When I2OTeV2 (Pmm2, No. 25) is calculated with rev-vdW-DF2, the density of states N(E) averaged over approximately EF ± 0.2 eV is 0.910 states/eV per atom.
When AuNdPb (P63/mmc, No. 194) is calculated with DFT (PBEsol), the density of states N(E) averaged over approximately EF ± 0.2 eV is 2.320 states/eV per atom, the spin polarization ratio near the Fermi energy is 81.09 %, the maximum local spin moment is 3.229 μ_B and the ΔE relative to P63mc is 49.40 meV atom⁻¹.
When CN2Nb6 (P312, No. 149) is calculated with DFT (PBEsol), the density of states N(E) averaged over approximately EF ± 0.2 eV is 0.339 states/eV per atom.
When InMn2O6Sc (P-3m1, No. 164) (-2.4% biaxial strain in the (0001) plane) is calculated with DFT (PBEsol), the density of states N(E) averaged over approximately EF ± 0.2 eV is 0.144 states/eV per atom, the spin polarization ratio near the Fermi energy is -34.32 %, the maximum local spin moment is 3.282 μ_B, the E_strain is 13.34 meV atom⁻¹ and the average of the two in-plane principal stresses (tension taken as positive) is -7.741 GPa.
When Co4HfMo (F-43m, No. 216) is calculated with DFT (PBEsol), the density of states N(E) averaged over approximately EF ± 0.2 eV is 1.633 states/eV per atom.
We ran DFT (r2SCAN) on Al2AsGa2N3 (Pm, No. 6) (+2% uniaxial strain along [100]) and found that its density of states N(E) averaged over approximately EF ± 0.2 eV is 0.052 states/eV per atom.
We ran DFT-LDA on STaTe (R3m, No. 160) and found that its density of states N(E) averaged over approximately EF ± 0.2 eV is 0.983 states/eV per atom and its average Fermi velocity is 2.088 10⁵ m/s.
We ran DFT (PBEsol) on SrAg4SbBi (R3m) and found that its density of states N(E) averaged over approximately EF ± 0.2 eV is 0.192 states/eV per atom.
When Ga2IrPtSc4 (R-3m, No. 166) (+1.6% biaxial strain in the (0001) plane) is calculated with AM05, the density of states N(E) averaged over approximately EF ± 0.2 eV is 0.498 states/eV per atom.
We ran DFT-LDA on NaPb3 (P4/mmm, No. 123) (-0.75% biaxial strain in the (110) plane) (remark: doubtful) and found that its density of states N(E) averaged over approximately EF ± 0.2 eV is 0.460 states/eV per atom, its average Fermi velocity is 6.241 10⁵ m/s, its E_strain is -0.153 meV atom⁻¹ and its average of the two in-plane principal stresses (tension taken as positive) is -0.184 GPa.
We ran DFT (PBE) on CuInO2 (P4mm, No. 99) and found that its density of states N(E) averaged over approximately EF ± 0.2 eV is 0.371 states/eV per atom.
Experimentally, unstrained BFe (Pnma) has an ordered moment of 1.1 μB (for Fe, 4 K, magnetisation). When BFe (Pnma, No. 62) (-1.2% uniaxial strain along [010]) is calculated with DFT (PBEsol), the density of states N(E) averaged over approximately EF ± 0.2 eV is 0.773 states/eV per atom, the spin polarization ratio near the Fermi energy is -76.51 %, the maximum local spin moment is 1.173 μ_B, the E_strain is 0.873 meV atom⁻¹ and the uniaxial stress (+ tensile, − compressive) is -2.994 GPa.
When BaCl2Fe2P2 (C2/m, No. 12) is calculated with DFT (PBEsol) (remark: doubtful), the density of states N(E) averaged over approximately EF ± 0.2 eV is 0.368 states/eV per atom and the spin polarization ratio near the Fermi energy is 33.09 %.
When InSb3Te6 (Cm, No. 8) is calculated with PBE+D3(BJ), the density of states N(E) averaged over approximately EF ± 0.2 eV is 0.100 states/eV per atom.
When VFe4 (Fmmm) is calculated with DFT-LDA, the density of states N(E) averaged over approximately EF ± 0.2 eV is 0.763 states/eV per atom, the spin polarization ratio near the Fermi energy is 29.18 % and the maximum local spin moment is 2.399 μ_B.
We ran DFT-LDA on ordered Sn1.5Si0.5C (P3m1, No. 156) (+1.2% biaxial strain in the (0001) plane) and found that its density of states N(E) averaged over approximately EF ± 0.2 eV is 0.310 states/eV per atom.
We ran DFT (r2SCAN) on ordered Si0.5Ge0.5 (P63/mmc, No. 194) and found that its density of states N(E) averaged over approximately EF ± 0.2 eV is 0.320 states/eV per atom and its average Fermi velocity is 12.27 10⁵ m/s.
When CN2Ta6 (P312, No. 149) (-1.6% biaxial strain in the (10-10) plane) is calculated with DFT (PBE), the density of states N(E) averaged over approximately EF ± 0.2 eV is 0.301 states/eV per atom, the E_strain is 12.50 meV atom⁻¹ and the average of the two in-plane principal stresses (tension taken as positive) is -9.220 GPa.
When AgIn (P-6m2, No. 187) (+4.5% biaxial strain in the (0001) plane) is calculated with DFT (PBEsol), the density of states N(E) averaged over approximately EF ± 0.2 eV is 0.321 states/eV per atom, the average Fermi velocity is 11.20 10⁵ m/s and the average of the two in-plane principal stresses (tension taken as positive) is 2.890 GPa.
When ordered Ta0.25Nb0.75N (P-6m2, No. 187) (+1.5% uniaxial strain along [0001]) is calculated with DFT (PBE) (remark: doubtful), the density of states N(E) averaged over approximately EF ± 0.2 eV is 0.077 states/eV per atom.
As measured, GaMnNi2 (Fm-3m) has an ordered moment of 3.84 μB (L2_1 austenite, for Mn, neutron diffraction). We ran DFT (PBEsol) on L21 GaMnNi2 and found that its density of states N(E) averaged over approximately EF ± 0.2 eV is 0.672 states/eV per atom, its average Fermi velocity is 4.164 10⁵ m/s, its spin polarization ratio near the Fermi energy is -30.92 % and its maximum local spin moment is 3.261 μ_B.
We ran DFT (PBEsol) on Bi2Rb3 (C2/c, No. 15) and found that its density of states N(E) averaged over approximately EF ± 0.2 eV is 0.942 states/eV per atom.
We ran DFT (PBE) on Al2PtRh (C2/m, No. 12) and found that its density of states N(E) averaged over approximately EF ± 0.2 eV is 0.568 states/eV per atom and its average Fermi velocity is 5.217 10⁵ m/s.
When Cu2NiSn (Fm-3m) is calculated with DFT (PBEsol), the density of states N(E) averaged over approximately EF ± 0.2 eV is 0.421 states/eV per atom and the average Fermi velocity is 7.564 10⁵ m/s.